Simulation summary

When WReS2Se2 [P3m1, trigonal] is calculated with r²SCAN+D3(BJ), the volume per atom is 19.1 Å3/atom.
We ran CHGNet 0.3.0 (machine-learned potential) on Fe7Ge4 [P-6m2, hexagonal] and found that its volume per atom is 12.9 Å3/atom.
When hafnium ditelluride [P-3m1, trigonal] is calculated with LDA, the volume per atom is 27.5 Å3/atom.
When HgZn5Te6 [Cm] (-1% biaxial strain in the (100) plane) is calculated with r²SCAN, the volume per atom is 29.2 Å3/atom.
We ran MACE-MPA-0 (machine-learned potential) on Ti2HfO5 [Cm, monoclinic] (-1.2% biaxial strain in the (001) plane) and found that its volume per atom is 12.0 Å3/atom.
We ran PET-OMat-S (machine-learned potential) on CaMgCo2Al8 [Cmmm, orthorhombic] (+1% biaxial strain in the (001) plane) and found that its volume per atom is 18.0 Å3/atom.
When Ga2NP [P-6m2, hexagonal] is calculated with LDA, the volume per atom is 16.4 Å3/atom.
We ran MACE-MPA-0 (machine-learned potential) on Ag2BiGaO4 [P-3m1] and found that its volume per atom is 15.5 Å3/atom.
When GaAlPSb [P3m1] is calculated with PBE, the volume per atom is 25.4 Å3/atom.
When HfW2 (Fd-3m) is measured, the volume is 18.23 Å³/atom (diffraction). When cubic Laves phase HfW2 is calculated with PBEsol, the volume per atom is 17.9 Å3/atom.
When HfSnO4 [I41md, tetragonal] (at 15 GPa) is calculated with PBE, the volume per atom is 12.1 Å3/atom.
We ran PET-OMat-S+D3(BJ) (machine-learned potential) on K4CdAsP [R3m, rhombohedral] and found that its volume per atom is 36.0 Å3/atom.
We ran LDA on Cu3Ga2AlO6 [C2/m] and found that its volume per atom is 10.3 Å3/atom.
When Ti2TaNbSi2Ge2 [Pmm2, orthorhombic] (+2% biaxial strain in the (010) plane) is calculated with PBE, the volume per atom is 16.3 Å3/atom.
We ran SevenNet-0 (machine-learned potential) on Bi4PO4I [C2/m, monoclinic] and found that its volume per atom is 19.8 Å3/atom.
When Hf3VCN3 [Amm2, orthorhombic] is calculated with LAK (remark: doubtful), the volume per atom is 11.5 Å3/atom.
When RuCo3Si8 [R-3m, rhombohedral] (-1.2% biaxial strain in the (0001) plane) is calculated with r²SCAN, the volume per atom is 12.9 Å3/atom.
Experiment gives SbO2 (C2/c) a volume of 12.66 Å³/atom (diffraction). When clinocervantite (antimony(III,V) oxide) is calculated with PET-OMat-S (machine-learned potential), the volume per atom is 13.4 Å3/atom.
Measurements on unstrained SiO2 (P6222) find a volume of 13.23 Å³/atom (diffraction). We ran Vashishta (force field) on silicon dioxide [P6222, hexagonal] (-1% biaxial strain in the (0001) plane) and found that its volume per atom is 13.2 Å3/atom.
When BeZnSe2 [P3m1, trigonal] is calculated with MACE-MPA-0 (machine-learned potential), the volume per atom is 20.7 Å3/atom.
Experimentally, unstrained Gd2O3 (Ia-3) has a volume of 15.80 Å³/atom (293 K, diffraction). When A-gadolinium(III) oxide (+2.4% uniaxial strain along [0001]) is calculated with rigid-ion Morse (force field), the volume per atom is 15.1 Å3/atom.
When Li4PCl [R-3m, rhombohedral] (+2% biaxial strain in the (0001) plane) is calculated with MACE-MPA-0 (machine-learned potential), the volume per atom is 19.9 Å3/atom.
We ran PBEsol+D3(BJ) on calcium [Fm-3m, cubic] (at 8 GPa) and found that its volume per atom is 29.2 Å3/atom.
Measurements on unstrained Ti3Al (P63/mmc) find a volume of 16.72 Å³/atom (300 K, diffraction). When trititanium aluminide [P63/mmc, hexagonal] (+0.5% uniaxial strain along [0001]) is calculated with PBEsol, the volume per atom is 16.2 Å3/atom.